We ran r²SCAN on Rh3Y2Si5 [Ibam] and found that its formation energy per atom is -1.02 eV per atom.

When Ni3Rb2As4 [Fmmm] is calculated with r2SCAN+rVV10, the formation energy per atom is -0.26 eV per atom.

We ran optB86b-vdW on PtK2As2 [Cmmm] and found that its formation energy per atom is -0.46 eV per atom.

When Li4SiO4 [P4_2/nmc] is calculated with HSE06, the formation energy per atom is -2.40 eV per atom. In the lab, Li4SiO4 (P21/m) shows a formation enthalpy of -543.2 kcal/mol (single crystal, 298 K).

We ran r²SCAN on Li2Ir [P-3m1] and found that its formation energy per atom is -0.15 eV per atom.

We ran r²SCAN on Be2CaN2 [Pnma] and found that its formation energy per atom is -1.12 eV per atom.

We ran PBEsol on Sc2Ti3CH2 [R-3m] and found that its formation energy per atom is -0.44 eV per atom.

We ran r2SCAN+U on MoBi2O6 [Pca2_1] and found that its formation energy per atom is -1.72 eV per atom.

When IrCaBaH5 [P4/nmm] is calculated with r²SCAN, the formation energy per atom is -0.67 eV per atom.

When PtBe2 [I4/mmm] is calculated with r²SCAN, the formation energy per atom is -0.54 eV per atom.

When cubic BiNa3 is calculated with r2SCAN+rVV10, the formation energy per atom is -0.50 eV per atom. As measured, BiNa3 (P63/mmc) has a formation enthalpy of -180 kJ/mol (powder, experimental enthalpy quoted from thermochemical tables).

We ran r²SCAN on ErNi4P2 [P42/mnm] and found that its formation energy per atom is -0.88 eV per atom.

When Al4RhCeSi2 [P4/mmm] is calculated with PBE, the formation energy per atom is -0.61 eV per atom.

We ran r²SCAN on In4Rh2Zr5 [Pbam] and found that its formation energy per atom is -0.65 eV per atom.

When ScNbO4 [Pnc2] is calculated with r2SCAN+U, the formation energy per atom is -3.44 eV per atom.

We ran r²SCAN on Cd3NaCsS4 [R3m] and found that its formation energy per atom is -0.96 eV per atom.

We ran r2SCAN+rVV10 on SnCs2O3 [Cmcm] and found that its formation energy per atom is -1.83 eV per atom.

When Mn6FeZnSi2 [I4/m] is calculated with r²SCAN, the formation energy per atom is -0.18 eV per atom.

When SnSrLi2Te4 [I-42m] is calculated with r2SCAN+rVV10, the formation energy per atom is -1.00 eV per atom.

When AlBr3 [P2_1/c] is calculated with r²SCAN, the formation energy per atom is -1.25 eV per atom. Experimentally, it has a formation enthalpy of -123.4 kcal/mol (298 K).

We ran r²SCAN on Be2LiBO4 [Pc] and found that its formation energy per atom is -2.73 eV per atom.

When pyrite-type SnO2 is calculated with r2SCANh, the formation energy per atom is -1.76 eV per atom. In the lab, SnO2 (tetragonal, P42/mnm) shows a formation enthalpy of -580.7 kJ/mol (298 K).

We ran r²SCAN on BiAgLi2O4 [C2/m] and found that its formation energy per atom is -1.18 eV per atom.

We ran r2SCAN+rVV10 on LaBiThSe2 [Pnma] and found that its formation energy per atom is -1.70 eV per atom.

We ran HSE06 on PtCs2ICl3 [Amm2] and found that its formation energy per atom is -1.44 eV per atom.

When LaRu2P2 [I4/mmm] is calculated with PBE, the formation energy per atom is -1.05 eV per atom.

We ran r2SCAN+rVV10 on RbAuI2Br [C2/m] and found that its formation energy per atom is -0.82 eV per atom.

When WICl2 [Cmcm] is calculated with r2SCAN+U, the formation energy per atom is -0.76 eV per atom.

We ran r²SCAN on Fe2CaO2S2 [C2/c] and found that its formation energy per atom is -1.61 eV per atom.

When U2SiN4 [I4/mmm] is calculated with r²SCAN, the formation energy per atom is -1.34 eV per atom.

When MoRbF4 [Cmc2_1] is calculated with r²SCAN, the formation energy per atom is -2.78 eV per atom.

When AlFeSr3O7 [I4mm] is calculated with r²SCAN, the formation energy per atom is -2.69 eV per atom.